Calculated properties

- tetragonal MnNa2Ge2Se6 (I4/mcm): revPBE+D3 (remark: D3 may have made this false) cell volume per atom 24.1 Å3/atom; vs measured: volume = 26.19 Å³/atom (153 K, diffraction)
- cubic sodium chlorate (P213): B3LYP (remark: of the electrons alone, at long wavelengths) refraction index 1.49, optical birefringence 0.000; vs measured: refractive index = 1.515 (cubic, at 589 nm, 293 K)
- KBH4 (P42/nmc): optB88-vdW lattice parameter along the a axis 4.646 Å, lattice parameter c 6.508 Å; vs measured: a = 4.7, c = 6.598 Å (10 K, X-ray powder diffraction)
- cubic palladium (Fm-3m): DFT (PBEsol) lattice parameter along the a axis 3.875 Å; vs measured: a = 3.89 Å (cubic)
- MoB-type tungsten monoboride: r2SCAN+D4 elastic stiffness coefficient c33 632 GPa, elastic stiffness coefficient c44 248 GPa, elastic stiffness coefficient c66 277 GPa
- NdVO4 (I41/amd): RPBE formation energy per atom -2.88 eV per atom
- hexagonal uranium diboride (P6/mmm): revPBE+D3 spin magnetic moment μ_S on the uranium atom 0.00 Bohr magnetons
- eta-TiNi3 (P63/mmc): r2SCAN0 cell volume per atom 11.1 Å3/atom; vs measured: volume = 11.67 Å³/atom (diffraction)
- CdO (Fm-3m): r2SCANh calculated E_g (direct) 2.22 eV; vs measured: smallest direct gap = 2.22 eV (polycrystal, optical, degenerate n-type, annealed at 800 C, Burstein shifted, photocurrent spectroscopy)
- BaSm2CuO5 (Pnma): HSE06+D3 (remark: 4f levels left out) calculated E_g (direct) 3.76 eV
- monoclinic InCsTe2 (C2/c), using the r2SCAN-rVV10 relaxed structure: an optimally tuned hybrid with spin-orbit coupling calculated E_g (direct) 2.69 eV
- C15 YFe2 (Fd-3m): vdW-DF-cx cell volume per atom 15.2 Å3/atom
- chalcopyrite AgAlS2 (I-42d): revPBE calculated electronic band gap 1.91 eV; vs measured: band gap = 3.13 eV (chalcopyrite)
- NiO (Fm-3m): AM05 elastic stiffness coefficient c33 381 GPa, elastic stiffness coefficient c44 50.4 GPa, elastic stiffness coefficient c66 50.4 GPa; vs measured: C44 = 110 GPa
- hexagonal pentatitanium trisilicide (P63/mcm): vdW-DF-cx bulk modulus B_0 147 GPa; vs measured: bulk modulus = 140 GPa (single crystal, Hill average of elastic constants measured by resonance)
- spinel mercury chromium sulfide: r2SCAN meta-GGA spin magnetic moment μ_S on the chromium atom 2.81 Bohr magnetons; vs measured: ordered moment = 2.71 μB (for Cr, 4.2 K)
- LaAu2Ge2 (I4/mmm): vdW-DF2 formation energy per atom -0.51 eV per atom
- MoSi2-type Al2Os: optB86b-vdW cell volume per atom 13.9 Å3/atom
- AlB2-type zirconium diboride: r2SCAN+rVV10 cell volume per atom 10.2 Å3/atom; vs measured: volume = 10.18 Å³/atom (diffraction)
- rock-salt TiN (Fm-3m): HSEsol rigidity modulus μ of the isotropic aggregate 221 GPa, polycrystalline elastic modulus E 542 GPa, Poisson coefficient ν in the isotropic approximation 0.227, elastic stiffness coefficient c11 694 GPa, elastic stiffness coefficient c12 149 GPa, elastic stiffness coefficient c13 149 GPa; vs measured: shear modulus = 210 GPa (polycrystal, 298 K), Young's modulus = 350 GPa, Poisson's ratio = 0.25, C11 = 631 GPa (cubic), C12 = 165 GPa (cubic)
- trigonal Zn2EuP2 (P-3m1): B3LYP cell volume per atom 21.2 Å3/atom
- BaFeSi4O10 (P4/ncc): r2SCAN+D3 (remark: D3 may have made this false) calculated E_g (direct) 2.10 eV
- tetragonal lanthanum oxytelluride (I4/mmm): B3LYP calculated E_g (direct) 3.50 eV
- ferroelectric lithium niobate: HSEsol calculated electronic band gap 5.09 eV; vs measured: band gap = 4.0 eV (trigonal)
- hexagonal AgYbGe (P-62m): DFT-LDA net magnetic moment μ 0.00 μB/atom
- cubic titanium tetrabromide: HSE06+D3 formation energy per atom -1.24 eV per atom; vs measured: formation enthalpy = -620 kJ/mol
- demicheleite-(Br) (BiSBr) (Pnma), on the r2SCAN+rVV10 structure: CAM-B3LYP calculated E_g (direct) 5.43 eV; vs measured: BiSBr (Pnma): smallest direct gap = 2.25 eV (nanostructure, optical absorption)
- tetragonal Ag2Y (I4/mmm): r2SCANh cell volume per atom 21.2 Å3/atom
- CsLu7Se11 (Cmce): PBE+D3 calculated electronic band gap 1.35 eV
- cubic mercury indium sulfide (Fd-3m), geometry optimized with r2SCAN: CAM-B3LYP calculated E_g (direct) 4.17 eV; vs measured: smallest direct gap = 1.75 eV (optical reflection)
- tetragonal CdSr2Ge2OS6 (P-421m): RPBE lattice parameter along the a axis 9.897 Å, lattice parameter c 6.394 Å; vs measured: a = 9.608 Å (single crystal, 296 K, single-crystal X-ray diffraction)
- cubic GaHfNi2 (Fm-3m): BEEF-vdW net magnetic moment μ 0.00 μB/atom